First-principles data

wurtzite MgSe (P63mc) by HSE06+D3 → average volume per atom 25.2 Å3/atom
In5As3Se3 (Cm) by DFT-HSE06 → average volume per atom 29.4 Å3/atom
trigonal Ce3Bi2S (P-3m1) by DFT-r2SCAN → average volume per atom 31.2 Å3/atom
tetragonal Ti3Pd5 (P4/mmm) by DFT-PBEsol → average volume per atom 15.0 Å3/atom
Na2O2·8H2O (C2/c) by DFT-r2SCAN → average volume per atom 8.0 Å3/atom
Li2Se2 (P-1) by r2SCAN+rVV10 → average volume per atom 20.7 Å3/atom
CuHg2AlS4 (I-42m) by DFT-r2SCAN → average volume per atom 21.9 Å3/atom
Ba7SrW16O48(TeO3)8 (Cm) by DFT-r2SCAN → average volume per atom 14.8 Å3/atom
NaNbWO6 (Imma) by DFT-HSE06 → average volume per atom 15.2 Å3/atom
monoclinic Hf4Zr3N8 (C2/m) by DFT-r2SCAN → average volume per atom 12.4 Å3/atom
YAg16Ga8Al7Te32 (I-4) by r2SCAN+rVV10 → average volume per atom 30.6 Å3/atom
orthorhombic Ag7CuCr8Hf8S32 (Fmm2) by DFT-r2SCAN → average volume per atom 20.2 Å3/atom
alpha-NdB3O6 by DFT-r2SCAN → average volume per atom 10.2 Å3/atom [expt.: volume 10.36 Å³/atom (diffraction)]
rhombohedral SrNi2(AsO4)2 (R-3) by r2SCAN+U+rVV10 → average volume per atom 11.8 Å3/atom
rhombohedral CuVO3 (R3c) by DFT-r2SCAN → average volume per atom 9.9 Å3/atom
Er2Ge2O7 (Fd-3m) by DFT-HSE06 → average volume per atom 10.8 Å3/atom [expt.: Er2Ge2O7 (P41212): volume 12.88 Å³/atom (diffraction)]
orthorhombic PaZrCo (Fddd) by DFT-r2SCAN → average volume per atom 19.0 Å3/atom
monoclinic Sr16Ni15OsO48 (Cm) by r2SCAN+U → average volume per atom 12.2 Å3/atom
trigonal VMoC (P3m1), spin polarisation off by DFT-r2SCAN → average volume per atom 11.6 Å3/atom
orthorhombic CuPtAsS2 (Cmc21) by DFT-r2SCAN → average volume per atom 17.5 Å3/atom [expt.: volume 17.45 Å³/atom (diffraction)]
orthorhombic LaFeO3 (Pnma) by DFT-HSE06 → average volume per atom 12.1 Å3/atom [expt.: volume 12.11 Å³/atom (diffraction)]
monoclinic KSbS2 (C2/c) by DFT-r2SCAN → average volume per atom 29.9 Å3/atom
triclinic Nb48Si15P (P1) by DFT-r2SCAN → average volume per atom 17.0 Å3/atom
trigonal InSnS3 (P-31m) by r2SCAN+rVV10 → average volume per atom 24.6 Å3/atom